Computed values

When monoclinic ordered Hf0.5Zr0.5O2 (Pc, No. 7) (uniaxial strain ε = +0.8% along [010]) is calculated with DFT (PBE), the volume is 11 Å³ per atom.
When trigonal Cd1 Hg1 Se4 Zn2 (P3m1, No. 156) (+2% equibiaxial strain in (0001)) is calculated with PET-OMAD-S (machine-learned potential), the volume is 26 Å³ per atom.
When Cu2NiO3 (P42/mmc) (+2.4% uniaxial strain along [110]) is calculated with PET-MAD-S 1.6 (machine-learned potential), the volume is 10 Å³ per atom.
When tetragonal Ba2 Nb1 O6 Ti1 (P4/mmm, No. 123) is calculated with MACE-MPA-0 (machine-learned potential), the volume is 14 Å³ per atom.
We ran PBE+D3(BJ) on LiC (Immm) (+1.5% uniaxial strain along [001]) and found that its volume is 11 Å³ per atom. Experimentally, unstrained LiC (Immm) has a volume of 11.99 Å³/atom (diffraction).
When monoclinic sodium hydroxide (P21/m, No. 11) (uniaxial strain ε = +0.8% along [001]) is calculated with DFT (PBE), the volume is 11 Å³ per atom. As measured, unstrained NaOH (P21/m) has a volume of 10.98 Å³/atom (diffraction).
When orthorhombic ordered W0.5Mo0.5 (Cmmm, No. 65) is calculated with DFT (PBEsol), the volume is 16 Å³ per atom.
We ran optB88-vdW on monoclinic ordered SnS0.25Se0.75 (Pm, No. 6) (external pressure of 6 GPa) and found that its volume is 25 Å³ per atom.
When Ba3ZrTi2O9 (Cmm2) (-0.8% biaxial strain in the (100) plane) is calculated with PET-OMat-S (machine-learned potential), the volume is 14 Å³ per atom.
When In3Sn (I4/mmm) is calculated with r2SCAN meta-GGA, the volume is 27 Å³ per atom.
When GeSc2Te4 (R-3m) is calculated with r2SCAN+D3(BJ), the volume is 31 Å³ per atom.
We ran PET-OMat-S (machine-learned potential) on tetragonal Pt5 Rh3 (I4/mmm, No. 139) (+0.5% equibiaxial strain in (001)) and found that its volume is 15 Å³ per atom.
We ran DFT (PBE) on N-phase sodium niobate (uniaxial strain ε = -0.75% along [0001]) and found that its volume is 12 Å³ per atom. When unstrained NaNbO3 (R3c) is measured, the volume is 11.93 Å³/atom (84 K, diffraction).
We ran WC on trigonal Al2 Ga1 Sb3 (P3m1, No. 156) and found that its volume is 29 Å³ per atom.
When rhombohedral ordered CdSe0.2Te0.8 (R3m, No. 160) (-1.2% equibiaxial strain in (0001)) is calculated with bond-order (force field), the volume is 32 Å³ per atom.
When cristobalite-type BAsO4 (I-4) (+0.75% biaxial strain in the (110) plane) is calculated with PET-OMat-S (machine-learned potential), the volume is 12 Å³ per atom. Experimentally, unstrained BAsO4 (I-4) has a volume of 11.26 Å³/atom (diffraction).
When trigonal Ge1 Mg4 O8 Si1 (P3m1, No. 156) (+0.75% equibiaxial strain in (10-10)) is calculated with rigid-ion Morse (force field), the volume is 11 Å³ per atom.
When monoclinic Ge1 In2 O7 Si1 (Cm, No. 8) (uniaxial strain ε = +0.75% along [100]) is calculated with DFT (PBEsol), the volume is 13 Å³ per atom.
We ran MACE-MPA-0 (machine-learned potential) on orthorhombic Co1 F4 Na1 (Cmmm, No. 65) (-1.5% equibiaxial strain in (001)) and found that its volume is 14 Å³ per atom.
We ran DFT-LDA on klockmannite copper(II) selenide and found that its volume is 19 Å³ per atom. Measurements on it find a volume of 19.31 Å³/atom (diffraction).
When purple gold (AuAl2) (uniaxial strain ε = +0.75% along [001]) is calculated with EAM (force field), the volume is 20 Å³ per atom. In the lab, unstrained AuAl2 (Fm-3m) shows a volume of 18.00 Å³/atom (diffraction).
We ran SevenNet-l3i5 (machine-learned potential) on hexagonal molybdenum monocarbide (P63/mmc, No. 194) and found that its volume is 10 Å³ per atom.
We ran DFT (PBE) on monoclinic Ag3 In2 Sn2 (C2/m, No. 12) and found that its volume is 23 Å³ per atom.
We ran PET-MAD-S 1.6+D3(BJ) (machine-learned potential) on CdMg3S3Te (P3m1) and found that its volume is 25 Å³ per atom.
We ran DFT-LDA on monoclinic Ge3 Se2 Sn1 Te2 (Pm, No. 6) (-2% equibiaxial strain in (001)) and found that its volume is 24 Å³ per atom.
When rhombohedral Au1 In1 O2 (R-3m, No. 166) (uniaxial strain ε = -1% along [11-20]) is calculated with PET-MAD-S 1.6 (machine-learned potential), the volume is 15 Å³ per atom.
We ran optB88-vdW on tetragonal zinc tin phosphide (P-4m2, No. 115) and found that its volume is 24 Å³ per atom.
When triclinic Cr3 O14 Sr5 V2 (P1, No. 1) is calculated with PBE+U, the volume is 14 Å³ per atom.
When orthorhombic Ca1 Mg1 O2 (Pmn21, No. 31) is calculated with DFT (PBEsol), the volume is 14 Å³ per atom.
We ran rSCAN on W3Re (P4/mmm) and found that its volume is 15 Å³ per atom.
We ran DFT (PBE) on orthorhombic La1 Si2 Zn2 (Imm2, No. 44) and found that its volume is 19 Å³ per atom.
We ran DFT-LDA on rhombohedral ordered CdSe0.5Te0.5 (R3m, No. 160) and found that its volume is 30 Å³ per atom.